Q: What does PET-MAD-S 1.6 (machine-learned potential) give for Sc3YBN5 (space group R3m, rhombohedral)?
A: The formation energy per atom is -1.3 eV atom⁻¹.

Task: estimate the MS2 result for In3I2Br (space group P-6m2).
Answer: volume per atom 39 Å^3/atom

Q: What does DFT-PBE give for RhH$_{3}$ (space group R$\bar{3}$c, #167)?
A: The calculated band gap is 0.2 eV.

Task: estimate the DFT (r2SCAN) result for cubic Y2O3 (space group Ia-3) (+2.4% biaxial strain in the (001) plane).
Answer: calculated smallest direct gap 4.495 eV
In experiments on unstrained Y2O3 (Ia-3), the band gap is 5.8 eV.

Q: What does DFT-PBEsol give for GdZnPO (space group R-3m)?
A: The a-axis length is 3.881 Å, the c-axis length is 30.18 Å, the crystal density is 6.823 g/cm3 and the average nearest-neighbour interatomic distance is 2.320 Å.
As measured, it has a = 3.918, c = 30.531 Å (single crystal, 300 K, single-crystal X-ray diffraction).

Q: What does rev-vdW-DF2 give for AlBCTe (space group P3m1)?
A: The formation energy per atom is 0.5 eV atom⁻¹.

Q: What does DFT (r2SCAN) give for ZrNb$_{2}$N$_{3}$ (space group Immm, #71)?
A: The electronic DOS in a window of about ±0.2 eV centered on the Fermi energy is 0.373 states/eV per atom.

Q: What does DFT-PBE give for KCu$_{2}$VSe$_{4}$ (space group Ama2, #40) ((100) biaxial strain, ε = -3%)?
A: The volume per atom is 25 Å^3/atom.
In experiments on unstrained KCu2VSe4 (Ama2), the volume is 24.37 Å³/atom (293 K, diffraction).

Task: estimate the HSE06@PBE result for HfSSe (space group P3m1) (-1% biaxial strain in the (0001) plane).
Answer: calculated smallest direct gap 2.372 eV

Q: What does PBE+D3(BJ) give for HfZrVTe$_{6}$ (space group P3m1, #156)?
A: The electronic DOS in a window of about ±0.2 eV centered on the Fermi energy is 0.487 states/eV per atom, the spin polarization near the Fermi level is 42.08 % and the highest spin magnetic moment among all atomic sites is 1.342 μB.

Task: estimate the GW (G0W0@PBE) result for Cu$_{2}$O (space group Pn$\bar{3}$m, #224).
Answer: calculated smallest direct gap 1.324 eV
Experimentally, it has a band gap of 2.17 eV (cubic, 298 K).

Q: What does DFT (LDA) give for C14 HfFe$_{2}$ (space group P6$_{3}$/mmc, #194)?
A: The electronic DOS in a window of about ±0.4 eV centered on the Fermi energy is 1.104 states/eV per atom, the spin polarization near the Fermi level is -8.17 % and the highest spin magnetic moment among all atomic sites is 1.578 μB.

Task: estimate the HSEsol result for ordered Ga$_{0.75}$Al$_{0.25}$As (space group P3m1, #156) (under 3 GPa).
Answer: calculated smallest direct gap 1.403 eV
Measurements on Ga0.75Al0.25As (alloy, F-43m) find a band gap of 1.81 eV (film, 300 K, direct, reflectivity).

Task: estimate the DFT-PBE result for ordered Ga$_{0.5}$Al$_{0.5}$P (space group P3m1, #156) (P3m1 ordered phase, 12% dissimilar pairs).
Answer: crystal density 3.158 g/cm3, average nearest-neighbour interatomic distance 2.381 Å, a-axis length 3.883 Å and c-axis length 25.55 Å

Task: estimate the DFT-PBE result for TiSi$_{2}$ (space group I4/mmm, #139) (remark: doubtful: it includes the strain energy of another functional's geometry).
Answer: formation energy per atom -0.4 eV atom⁻¹
When TiSi2 (orthorhombic, Fddd) is measured, the formation enthalpy is -42.9 kcal/mol.

Task: estimate the PET-MAD-S 1.6 (machine-learned potential) result for SeMoO$_{6}$ (space group P4/mmm, #123).
Answer: Hill-averaged shear modulus G$_{H}$ 129.8 GPa, E$_{VRH}$ 308.8 GPa, elastic stiffness coefficient c$_{11}$ 497.9 GPa, elastic stiffness coefficient c$_{12}$ 14.92 GPa, elastic stiffness coefficient c$_{13}$ -2.00 GPa and elastic stiffness coefficient c$_{33}$ 476.4 GPa

Q: What does MACE-MPA-0+D3(BJ) (machine-learned potential) give for AsSb$_{3}$STe$_{5}$ (space group R3m, #160)?
A: The Hill-averaged shear modulus G$_{H}$ is 18.34 GPa, the E$_{VRH}$ is 47.94 GPa, the elastic stiffness coefficient c$_{11}$ is 74.29 GPa, the elastic stiffness coefficient c$_{12}$ is 27.51 GPa, the elastic stiffness coefficient c$_{13}$ is 33.05 GPa and the elastic stiffness coefficient c$_{33}$ is 45.83 GPa.

Q: What does DFT-PBEsol give for RuNiGe$_{4}$ (space group R$\bar{3}$m, #166) ((11$\bar{2}$0) biaxial strain, ε = +1%)?
A: The a-axis length is 4.070 Å, the c-axis length is 20.32 Å, the crystal density is 7.790 g/cm3, the average nearest-neighbour interatomic distance is 2.470 Å, the minimum distance from Ni to its nearest neighbors is 2.457 Å and the maximum first-shell Ni–neighbour separation r$_{max}$ is 2.498 Å.

Task: estimate the DFT (r2SCAN) result for rutile WO$_{2}$ (space group P4$_{2}$/mnm, #136).
Answer: volume per atom 11 Å^3/atom
Measurements on WO2 (P21/c) find a volume of 11.09 Å³/atom (diffraction).

Q: What does TPSS give for rock-salt TiN (space group Fm-3m) (-2.4% uniaxial strain along [111])?
A: The electronic DOS in a window of about ±0.2 eV centered on the Fermi energy is 0.412 states/eV per atom, the average Fermi velocity is 7.151 10⁵ m/s, the E$_{strain}$ is 7.672 meV per atom and the axial stress under uniaxial loading (tensile positive) is -9.955 GPa.

Task: estimate the DFT-PBE result for BaSrAl8 (space group Cmmm).
Answer: volume per atom 23 Å^3/atom

Task: estimate the DFT-PBEsol result for TaNbCr4 (space group F-43m) (+2% biaxial strain in the (001) plane, other dimensions held) (remark: doubtful).
Answer: E$_{strain}$ 17.18 meV per atom

Q: What does DFT (r2SCAN) give for a sheet of WSSe?
A: The CBM effective mass is 0.33 m_e.

Q: What does DFT-PBEsol give for MgScSe$_{2}$I (space group P2/m, #10) (constrained to the MgAlSe$_{2}$I lattice)?
A: The θ$_{D}$ from the mean sound velocity is 204.7 K.